Simulation summary

LiO8V4 (space group I-4m2, #119); r²SCAN+U; calculated smallest valence-to-conduction band separation at the same k-point: 0.67 eV
CuInP2Se6 (space group P31c, #159); HSE06; calculated smallest valence-to-conduction band separation at the same k-point: 1.70 eV
cubic GeI3Rb; HSE06; calculated smallest valence-to-conduction band separation at the same k-point: 0.77 eV
Bi3Br2LiO4 (space group Amm2, #38); HSE06; calculated smallest valence-to-conduction band separation at the same k-point: 3.92 eV
BaO6SrTc2 (space group Fm-3m, #225); HSE06; calculated smallest valence-to-conduction band separation at the same k-point: 2.87 eV; density ρ: 6.78 g/cm3; ΔE vs. competing phases: 12 meV atom⁻¹
BrLiO3 (space group Pnma, #62); HSE06; calculated smallest valence-to-conduction band separation at the same k-point: 6.07 eV
KInSe2 (space group R-3m); r²SCANh; calculated smallest valence-to-conduction band separation at the same k-point: 2.38 eV; density ρ: 4.77 g/cm3; ΔE vs. competing phases: 63 meV atom⁻¹; vs experimental value: KInSe2 (C2/c): optical gap = 2.71 eV (at an unstated temperature, from a Tauc plot of absorption, on a film)
CKN (space group P63mc, #186); HSE06; calculated smallest valence-to-conduction band separation at the same k-point: 7.07 eV
RbSbSe2 (space group C2/c); HSE06; calculated smallest valence-to-conduction band separation at the same k-point: 2.11 eV
BaO6Si2Sr (space group P21, #4); HSE06; calculated smallest valence-to-conduction band separation at the same k-point: 6.35 eV
Cr3LiO8 (space group C2/m, #12); r²SCAN+U; calculated smallest valence-to-conduction band separation at the same k-point: 1.97 eV
Br3S4Si2Ti (space group Imma, #74); HSE06; calculated smallest valence-to-conduction band separation at the same k-point: 2.34 eV
AcNaO6Re2 (space group Pmma, #51); r2SCAN; calculated smallest valence-to-conduction band separation at the same k-point: 1.47 eV
Sr(OH)F (space group P-421m); r²SCAN+rVV10; calculated smallest valence-to-conduction band separation at the same k-point: 5.54 eV
O3-type CrNaS2; HSE06; calculated smallest valence-to-conduction band separation at the same k-point: 2.83 eV
2H-AuAlO2 (space group P63/mmc); r²SCANh; calculated smallest valence-to-conduction band separation at the same k-point: 2.67 eV; density ρ: 9.61 g/cm3; ΔE vs. competing phases: 14 meV atom⁻¹